DFT results

In the lab, Ag2V4O11 (C2/m) shows a volume of 12.13 Å³/atom (diffraction). r2SCAN gives epsilon-Ag2V4O11 a volume of 12.3 Å³/atom.

r2SCAN+U predicts that Fe2 Ga1 Mo1 O6 (R3) has a calculated band gap of 1.39 eV.

r2SCAN predicts that NbAu5Ga2 (Pbam) has a bulk modulus of 107 GPa.

r2SCAN+U+rVV10 predicts that Br3 V1 (R-3c) has a volume of 25.2 Å³/atom.

r2SCAN+rVV10 gives Br5 Cu4 Tl1 (P-4m2) a density of 5.98 g/cm³ and a cohesive energy of 3.07 eV/atom.

r2SCAN gives Ir2 La1 Sn1 Y1 (P42/mnm) (nonmagnetic calculation) a density of 10.74 g/cm³, a cohesive energy of 5.85 eV/atom and a states at Fermi level of 0.59 per eV per atom.

Experiment gives As2 Ce1 Pd2 (I4/mmm) a saturation moment per atom of 0.4 μB (tetragonal ThCr2Si2-type, single crystal, in a saturating field, 2 K, isothermal magnetisation). r2SCAN gives As2 Ce1 Pd2 (I4/mmm) a largest atomic moment of 1.02 μB, a magnetisation of 0.00 T, a size of the spin polarisation at Fermi level of 0.0 % and a lead of parallel spins over the best other order of 0.0 meV per magnetic atom.

a learned potential, which relaxed it where DFT didn't gives CaCl2O8 (C2/c) a volume, as a learned potential alone relaxes it of 13.29 Å³ per atom, a formation energy, as a learned potential alone relaxes it of -0.688 eV per atom and an energy above rivals, as a learned potential alone relaxes it of 111 meV per atom.

HSE06 gives Ni2In-type BaH2 a calculated band gap of 2.67 eV.

r2SCAN predicts that F6 Li1 Rb1 Zr1 (P4/nmm) has a volume of 15.9 Å³/atom.

r2SCAN gives LaCo4B (P6/mmm) (no spin) a shear modulus of 67 GPa and a Young's modulus of 177 GPa.

r2SCAN predicts that Ni2In-type SrH2 has a magnetic moment of 0.00 μB/atom.

r2SCAN+U predicts that V4NF5 (C2) has a magnetic moment of 0.00 μB/atom.

HSE06 predicts that Cl6 In1 K1 Rb2 (Fm-3m) has a calculated least direct gap of 5.22 eV.

Experiment gives CeRu2Si2 (I4/mmm) a volume of 17.15 Å³/atom (diffraction). PBE gives CeRu2Si2 (I4/mmm) a volume of 17.2 Å³/atom.

When AgReO4 (I41/a) is measured, the formation enthalpy is -176 kcal/mol, or -1.27 eV/atom (298 K). r2SCAN predicts that scheelite-type AgReO4 has a formation energy of -1.41 eV/atom.

r2SCAN predicts that Co3 In1 Y2 (P63/mmc) (nonmagnetic calculation) has a formation energy of -0.01 eV/atom.

Measurements on BaMoO3 (perovskite type, Pm-3m) find a density of 7.079 g/cm³ (X-ray cell volume). r2SCAN+U gives BaMoO3 (P4/mmm) a density of 6.89 g/cm³, an energy above competing phases of -40 meV/atom and a states at Fermi level of 0.14 per eV per atom.

r2SCAN predicts that La1 Pd4 Sb12 (Im-3) has a shear modulus of 19 GPa and a Young's modulus of 53 GPa.

r2SCAN gives Te3 Y2 (P42/nmc) a magnetic moment of 0.00 μB/atom.

r2SCAN gives Li4Ge (Pnma) a magnetic moment of 0.00 μB/atom.

PBE gives Ni1 Pd3 (I4/mmm) a density of 10.91 g/cm³, an energy above competing phases of 23 meV/atom, a cohesive energy of 3.95 eV/atom and a states at Fermi level of 1.61 per eV per atom.

r2SCAN predicts that Bi1 In1 O5 Ra2 (Cc) has a density of 8.00 g/cm³, an energy above competing phases of 72 meV/atom and a cohesive energy of 4.47 eV/atom.

r2SCAN predicts that Pb1 Sr1 Y1 (I4/mmm) (nonmagnetic calculation) has a formation energy of -0.66 eV/atom.